crystal, space group, system, method, remark, volume per atom [Å3/atom], measured
Na₂Ti₂O₅ (sodium dititanate), C2/m, -, MACE-MPA-0 (machine-learned potential), -, 14, -
BaScAu₂, P4/mmm, -, PET-OMat-S (machine-learned potential), -, 25, -
Cd₄SnTe₅, I4/mmm, -, HSE06 hybrid DFT, -, 29, -
NbTaC, P2₁/m, -, SevenNet-0 (machine-learned potential), -, 14, -
BaPdCuSi, R3m, -, r2SCAN meta-GGA, -, 22, -
Ir₂AgZn₄, Cmmm, -, SevenNet-l3i5 (machine-learned potential), -, 16, -
Li₈Po₃Te, Pm-3m, -, HSE06 hybrid DFT, -, 24, -
VFeBi, P6₃/mmc, -, HSE12, doubtful: the cell isn't fully relaxed, 19, -
LuMn₂Sb₂, P-3m1, -, vdW-DF2, -, 25, -
Ba₃In₂O₆, I4/mmm, -, r2SCAN meta-GGA, -, 17, volume 17.33 Å³/atom (diffraction)
Heusler-type trimanganese silicide, -, uniaxial strain ε = -3.6% along [001], PET-OMat-S (machine-learned potential), -, 11, unstrained Mn3Si (Fm-3m): volume 11.67 Å³/atom (diffraction)
ScGe (scandium monogermanide), P2₁/m, -, HSE06 hybrid DFT, -, 19, -
MgHfCuZn, F-43m, -, optPBE-vdW, -, 17, -
Rb2AcYTe4, P2/m, -, r2SCAN meta-GGA, -, 41, -
Sr₂Ge (distrontium germanide), Fm-3m, uniaxial strain ε = -1% along [111], DFT (PBEsol), -, 36, unstrained Sr2Ge (Pnma): volume 33.67 Å³/atom (diffraction)
TaNb₂AsSb₂, Imm2, -, r2SCAN0, -, 20, -